First-principles data

PET-OMat-S (machine-learned potential) predicts that V2CN (P4/mmm) (-2.4% biaxial strain in the (110) plane, other dimensions held) has an elastic strain energy of 26.24 meV atom⁻¹ and a ⟨σ_∥⟩ (tension positive) of -21.05 GPa. PET-MAD-S 1.6 (machine-learned potential) predicts that mercury (Hg) (P6/mmm, No. 191) (-0.8% [0001] uniaxial strain) has an atomic volume of 27 Å³/atom. Experimentally, unstrained Hg (P21/c) has a volume of 45.13 Å³/atom (diffraction).